DFT results

| Formula | Space group | Case | Functional | Remark | Result | experiment |
|---|---|---|---|---|---|---|
| MoC | P-6m2 | - | r2SCAN | - | length of lattice vector a 2.914 angstrom; c-axis length 2.819 angstrom | a = 2.893 Å (simple hexagonal) |
| rock salt AlN with Yb on 4.17% of the cation sites | - | stress-free, one quasi-random Al46Yb2N48 cell | r²SCAN+rVV10 | not checked against measurements | unit-cell dimension a 4.078 angstrom | - |
| Mg+Ta co-substituted rocksalt AlN (cation-site fractions: 8.33% Mg, 4.17% Ta) | - | stress-free, Al42Mg4Ta2N48 SQS supercell, one configuration | LDA | not checked against measurements | unit-cell dimension a 4.057 angstrom | - |
| Pca2_1 HfO2:Al with 6.25% Al on the cation sublattice and 1.56% compensating plus 3.12% uncompensated V_O on the O sublattice | - | stress-free, Hf30Al2O61 SQS supercell, one configuration | HSE06 | not checked against measurements | unit-cell dimension a 5.225 angstrom; b-axis lattice parameter 5.005 angstrom; unit-cell parameter c 5.028 angstrom | - |
| polar orthorhombic (Pca21) Hf0.5Zr0.5O2 with La on 12.5% of the cation sites and compensating vacancies on 3.12% of the O sites | - | (001) film at +2% biaxial strain, one quasi-random Hf14Zr14La4O62 cell | LDA | not checked against measurements; the polar phase is strongly distorted | unit-cell dimension a 5.332 angstrom; b-axis lattice parameter 5.169 angstrom; unit-cell parameter c 5.043 angstrom | - |
| Ba3Rh4Ge16 | I4/mmm | - | r2SCAN | - | length of lattice vector a 6.568 angstrom; c-axis length 22.182 angstrom | a = 6.564, c = 22.037 Å (293 K, diffraction) |
| 3R-Ta2CS2 | R-3m | - | r2SCAN | without dispersion, so weakly bound layers or chains may lie too far apart | a_hex 3.286 angstrom; c_hex 26.691 angstrom | - |
| planar-constrained hexagonal h-AlN with 4.17% of the cations replaced by Cr | - | stress-free, Al46Cr2N48 SQS supercell, one configuration | LDA | not checked against measurements | unit-cell dimension a 3.284 angstrom; unit-cell parameter c 4.094 angstrom | - |
| zb-AlN:Mg,Zr with Mg on 4.17% and Zr on 4.17% of cation sites | - | stress-free, Al44Mg2Zr2N48 SQS supercell, one configuration | r²SCAN+rVV10 | not checked against measurements | unit-cell dimension a 4.405 angstrom | - |
| rutile-phase TiO2 | - | (110) film strained 25% of the way to the lattice of MoO2, space group Imma, the ideal rutile cell's axes a ≤ b | r²SCAN+rVV10 | not checked against measurements | length of lattice vector a 4.626 angstrom; unit cell parameter b 4.626 angstrom; c-axis length 2.908 angstrom; cell volume divided by the number of formula units 31.11 Å3; greatest deviation of any interaxial angle from 90° 0.6 ° | - |
| zinc blende AlN with Li on 16.7% of the cation sites and V on 16.7% of the cation sites | - | stress-free, one quasi-random Al32Li8V8N48 cell | r2SCAN | not checked against measurements; an electronic state is unsure | unit-cell dimension a 4.409 angstrom | - |
| polar orthorhombic (Pca21) Hf0.5Zr0.5O2 with Ga on 12.5% of the cation sites and compensating vacancies on 3.12% of the O sites | - | stress-free, Hf14Zr14Ga4O62 SQS supercell, one configuration | HSE06 | not checked against measurements; the polar phase is strongly distorted | unit-cell dimension a 5.265 angstrom; b-axis lattice parameter 5.023 angstrom; unit-cell parameter c 5.070 angstrom | - |
| planar-constrained hexagonal h-AlN with 4.17% of the cations replaced by B | - | stress-free, Al46B2N48 SQS supercell, one configuration | PBEsol | not checked against measurements | unit-cell dimension a 3.260 angstrom; unit-cell parameter c 4.199 angstrom | - |
| rutile cell of 8 TiO2 formula units in which 1 Be and 2 Ta occupy Ti sites | - | stress-free Cm structure, most stable atomic arrangement found, ideal rutile cell setting (a ≤ b) | r²SCAN+rVV10 | not checked against measurements; the rutile cell is partly reconstructed | length of lattice vector a 4.607 angstrom; unit cell parameter b 4.724 angstrom; c-axis length 2.941 angstrom; cell volume divided by the number of formula units 32.01 Å3; greatest deviation of any interaxial angle from 90° 0.1 ° | - |
| W | Im-3m | at a constant hydrostatic pressure of 8 GPa | r2SCAN | - | length of lattice vector a 3.142 angstrom | W (bcc, Im-3m) at ambient pressure: a = 3.16 Å (298 K) |
| polar orthorhombic (Pca21) HfO2 with Sc on 6.25% of the cation sites and compensating vacancies on 1.56% of the O sites | - | (001) thin film under +3% biaxial strain, one quasirandom Hf30Sc2O63 supercell | LDA | not checked against measurements | unit-cell dimension a 5.329 angstrom; b-axis lattice parameter 5.126 angstrom; unit-cell parameter c 4.917 angstrom | - |
| polar orthorhombic (Pca21) Hf0.5Zr0.5O2 with Tb on 12.5% of the cation sites and compensating vacancies on 3.12% of the O sites | - | stress-free, one quasi-random Hf14Zr14Tb4O62 cell | r²SCAN+rVV10 | not checked against measurements | unit-cell dimension a 5.263 angstrom; b-axis lattice parameter 5.084 angstrom; unit-cell parameter c 5.133 angstrom | - |
| wz-GaN with a cation-site La concentration of 33.3% | - | (0001) thin film under -2% biaxial strain, one quasirandom Ga32La16N48 supercell | r2SCAN | not checked against measurements | unit-cell dimension a 3.376 angstrom; unit-cell parameter c 5.635 angstrom | - |
| wz-Al0.67Sc0.33N with a cation-site In concentration of 8.33% | - | stress-free, Al28Sc16In4N48 SQS supercell, one configuration | HSE06 | not checked against measurements | unit-cell dimension a 3.293 angstrom; unit-cell parameter c 5.074 angstrom | - |
| wurtzite AlN with Li on 8.33% of the cation sites and Si on 16.7% of the cation sites | - | stress-free, one quasi-random Al36Si8Li4N48 cell | LDA | not checked against measurements | unit-cell dimension a 3.067 angstrom; unit-cell parameter c 4.918 angstrom | - |
| polar orthorhombic (Pca21) Hf0.5Zr0.5O2 with Mn on 6.25% of the cation sites and compensating vacancies on 3.12% of the O sites | - | stress-free, one quasi-random Hf15Zr15Mn2O62 cell | r²SCAN+rVV10 | not checked against measurements | unit-cell dimension a 5.239 angstrom; b-axis lattice parameter 5.033 angstrom; unit-cell parameter c 5.090 angstrom | - |
| anatase cell of 8 TiO2 units with 2 of its titanium atoms replaced by germanium | - | stress-free C2/m structure, one SQS configuration, indexed on the ideal anatase cell with a ≤ b | PBEsol | not checked against measurements | length of lattice vector a 3.737 angstrom; unit cell parameter b 3.755 angstrom; c-axis length 9.541 angstrom; cell volume divided by the number of formula units 33.48 Å3; greatest deviation of any interaxial angle from 90° 0.2 ° | - |
| LiNi2Si | Fm-3m | - | RPBE | - | length of lattice vector a 5.5971 angstrom | - |
| wz-GaN with a cation-site La concentration of 8.33% | - | (0001) thin film under +3% biaxial strain, one quasirandom Ga44La4N48 supercell | PBEsol | not checked against measurements | unit-cell dimension a 3.350 angstrom; unit-cell parameter c 5.158 angstrom | - |